Compound & Symmetry & System & Method & Remark & Result & experiment \\
\hline
Sr2VSe4 & I4/mmm & - & PBEsol+DMFT & - & largest screened d-shell local moment in the paramagnetic phase 1.090 Bohr magnetons; instantaneous d-shell moment (maximum over sites) 2.037 Bohr magnetons; mass enhancement m*/m 2.051 & - \\
ordered CdS$_{0.25}$Se$_{0.5}$Te$_{0.25}$ & I$\bar{4}$2m & - & SCAN+rVV10 & - & hole eff. mass (directional harmonic avg.) 0.237 m₀ & - \\
CuGe$_{6}$Y$_{2}$ & Amm2 & - & r2SCAN-L & - & DOS near E$_{F}$ (about ±0.2 eV) 0.229 states/eV per atom & - \\
CoO$_{6}$Sr$_{2}$U & Fm$\bar{3}$m & - & HSE06 & - & total magnetic moment per atom 0.30 μ_B/atom & - \\
GdSbO4 & I41/a & - & r2SCAN & - & minimum optical phonon frequency ω$_{min}$ at the Γ point (imaginary modes negative) 88.16 cm^-1 & - \\
PdTa$_{5}$ & P4/mmm & - & PBEsol & - & DOS near E$_{F}$ (about ±0.2 eV) 0.974 states/eV per atom & - \\
VMoF6 & R-3 & - & r2SCAN & - & maximum atom-resolved spin moment 2.464 Bohr magnetons & - \\
ordered Ta$_{0.5}$Nb$_{0.5}$CrMo & Imm2 & - & LAK & doubtful: it includes the strain energy of another functional's geometry & heat of formation 0.23 eV per atom & - \\
CuHfZr & I4mm & - & r2SCAN & - & heat of formation -0.15 eV per atom & - \\
Hf$_{3}$PtSe$_{8}$ & P1 & - & r2SCAN+D3(BJ) & - & theoretical band gap E$_{g}$ 0.60 eV & - \\
S$_{8}$Sn$_{2}$TaZr & P2/m & +1.2% biaxial strain in the (100) plane & rev-vdW-DF2 & - & mean atomic volume 22.7 Å³/atom & - \\
Fe7Pt2Ni5 & P4/mmm & - & PET-OMat-S (machine-learned potential) & - & minimum optical phonon frequency ω$_{min}$ at the Γ point (imaginary modes negative) 38.45 cm^-1 & - \\
Ag$_{2}$Ge$_{3}$HgYb$_{3}$ & Ima2 & - & SevenNet-l3i5 (machine-learned potential) & - & mean atomic volume 22.0 Å³/atom & - \\
tetra-auricupride (AuCu) & - & +1.6% uniaxial strain along [110] & EAM (force field) & doubtful: it relaxed to a cell whose proportions differ from the given one's by over 8% & mean atomic volume 14.2 Å³/atom & unstrained AuCu (P4/mmm): volume = 14.39 Å³/atom (diffraction) \\
RbS$_{2}$Sc & P6$_{3}$/mmc & - & HSE06 & - & theoretical lowest direct bandgap 3.704 eV & - \\
NbSe$_{8}$W$_{3}$ & Imm2 & - & r2SCAN+D3(BJ) & - & mean atomic volume 20.8 Å³/atom & - \\
Co$_{3}$Sn$_{2}$ & P4/mmm & on the lattice of Co3Ga2 & r2SCAN & - & maximum atom-resolved spin moment 1.675 Bohr magnetons & - \\
BaZn2Si & P63/mmc & on the lattice of BaLi2Si & PBEsol & - & DOS near E$_{F}$ (about ±0.2 eV) 0.399 states/eV per atom & - \\
ordered Ge$_{0.875}$Si$_{0.125}$ & P$\bar{4}$m2 & - & PBEsol & - & mean atomic volume 22.6 Å³/atom & - \\
CdMgTiSe4 & I-4 & - & HSE06 & - & theoretical lowest direct bandgap 2.579 eV & - \\
O$_{6}$PtSiSr$_{2}$ & I4/m & - & PBEsol & - & effective mass of electrons 0.96 m₀ & - \\
alpha-tetrathiafulvalene (C$_{6}$H$_{4}$S$_{4}$) & P2$_{1}$/c & at 4 GPa & HSE06+D3(BJ) & - & theoretical band gap E$_{g}$ 1.78 eV & - \\
C10H14O4Pt & P-1 & - & r2SCAN+rVV10+SOC & - & mean atomic volume 9.0 Å³/atom & volume = 9.54 Å³/atom (200 K, diffraction) \\
AsAl3N2P2 & P3m1 & on the lattice of InAl3N2P2 & r2SCAN & - & mean nearest-neighbour distance 2.116 Å; average distance from the As site to its 4 nearest neighbors 2.447 Å & - \\
ordered GeS$_{0.25}$Se$_{0.5}$Te$_{0.25}$ & Pm & - & LDA & - & theoretical band gap E$_{g}$ 0.47 eV & - \\
AgAl$_{4}$Co$_{3}$ & P4/mmm & - & optB88-vdW & - & DOS near E$_{F}$ (about ±0.2 eV) 0.537 states/eV per atom & - \\
C6H10N2O4 & Ibam & at 6 GPa & rVV10 & - & effective mass of electrons 2.49 m₀ & - \\
Cd$_{6}$STe$_{5}$ & P3m1 & - & PET-MAD-S 1.6 (machine-learned potential) & - & minimum optical phonon frequency ω$_{min}$ at the Γ point (imaginary modes negative) 14.23 cm^-1 & - \\
ordered GaSe$_{0.625}$S$_{0.375}$ & P3m1 & - & HSE06@PBE & - & theoretical lowest direct bandgap 1.984 eV & - \\
In$_{2}$MgN & P6$_{3}$/mmc & - & SevenNet-0 (machine-learned potential) & - & bulk modulus 33 GPa & - \\
niobium arsenide & I4$_{1}$md & -0.75% uniaxial strain along [110] & BEEF-vdW & - & mean atomic volume 17.7 Å³/atom & unstrained NbAs (I41md): volume = 17.39 Å³/atom (diffraction) \\
Nb2PtAl3 & R-3m & - & r2SCAN & - & theoretical band gap E$_{g}$ 0.00 eV & - \\